Simulation summary

r2SCAN+rVV10 predicts that BiIO6 [No. 149] has a density of 5.83 g/cm³, an energy above competing phases of 289 meV/atom and a cohesive energy of 3.01 eV/atom.
VASP (r2SCAN) predicts that +0.52% strained InP with Cd doping of 5 × 10¹⁶ cm⁻³ (remark: the next with an even envelope) has a splitting to the next level of 24.4 meV.
r2SCAN+rVV10 gives intermetallic BaScSn [No. 139] a net magnetic moment of 0.00 μB per atom.
r2SCAN meta-GGA predicts that a (0 0 1)-oriented surface of yttrium nickel arsenide YNi4As2 [No. 136] (non-spin-polarized) has a surface energy of 1.65 J/m².
DFT (PBE) predicts that a (1 0 1)-oriented intermetallic BaAl4 surface [No. 139] has a work function of 2.52 eV.
r2SCAN+rVV10 predicts that the potassium silver calcium bromide K2Ag2Ca3Br10 [No. 12] has a net magnetic moment of 0.00 μB per atom.
VASP (RPBE) predicts that Rh/Co/Ru(0001) under −0.2% strain at 190 °C has a d-band centre of -1.51 eV, a lowest exchange energy with the second layer of 0.21 eV, a CO adsorption energy of -1.44 eV and a C-O stretch of atop CO of 2033 cm⁻¹.
r2SCAN meta-GGA gives the barium iridium fluoride BaIrF6 [No. 148] a calculated band gap of 0.58 eV.
r2SCAN meta-GGA gives the cesium copper rhodium fluoride Cs2CuRhF6 [No. 164] a density of 4.92 g/cm³, an energy above competing phases of 115 meV/atom and a cohesive energy of 3.79 eV/atom.
DFT (PBE) gives the HO–Si–Si(O)–OH surface dimer under +0.5% strain a strain and crowding energy of 0.74 eV per dimer and an ionisation energy of 4.68 eV.
r2SCAN meta-GGA predicts that Si: the Si(001) surface with 1 B, 1 Cl and 2 Si added, structure 4af86b has an energy from the start of -0.50 eV.
r2SCAN+rVV10 predicts that LiBaHTe [No. 156] has a calculated least direct gap of 3.51 eV.
B3LYP-D3(BJ) energies with OrbMol vibrations in transition-state theory and a hole-coating simulation gives SiMe3(NCC(F)(F)F), 100 °C a log10 of the slower surface's coated share of -10.7.
DFT (PBE) predicts that Al Σ5(210) GB + 2Cu has a boundary energy of -0.007 J/m², a segregation energy of -0.619 eV per solute, a segregation energy of the least bound solute of -0.635 eV and a boundary expansion of 0.952 Å.
r2SCAN meta-GGA predicts that the zirconium iridium boride ZrIrB4 [No. 65] has a calculated band gap of 0.00 eV.
r2SCAN+rVV10 predicts that YO(NO3) [Pcca] has a net magnetic moment of 0.00 μB per atom.
RPBE predicts that a (1 3 1)-oriented surface of titanium tungsten carbide Ti2WC3 [No. 12] has a barrier to splitting gaseous H2 in RPBE of 0.82 eV, a transition-state energy for splitting H2 in RPBE of 0.82 eV and an energy of H2's fragments side by side in RPBE of 0.78 eV.
r2SCAN meta-GGA gives bcc La (non-spin-polarized) a calculated band gap of 0.00 eV. In experiments on La (γ, Im-3m), the band gap is 0 eV (metallic, no gap).
r2SCAN+rVV10 gives MgAgAs-type YbPdSb a density of 9.55 g/cm³, an energy above competing phases of 41 meV/atom, a cohesive energy of 4.21 eV/atom and a states at Fermi level of 2.04 per eV per atom.
HSE06+D3 predicts that BeGaAsI [No. 119] has a net magnetic moment of 0.00 μB per atom.
rev-vdW-DF2 gives a (0001)-oriented 1T-ZrS2 surface [No. 164] an ionization potential of 6.55 eV. In experiments on ZrS2 (P-3m1), the ionisation energy is 6.9 eV (single crystal, (001) face, photoemission threshold).
r2SCAN+rVV10 gives Sr2P2O7 [C2/c] a calculated least direct gap of 6.47 eV.
r2SCAN meta-GGA predicts that intermetallic LaZrTa5W3 [No. 129] (non-spin-polarized) has a volume of 19.5 Å³ per atom.
HSE06 hybrid DFT gives MgTeO4 [No. 13] a calculated band gap of 3.65 eV.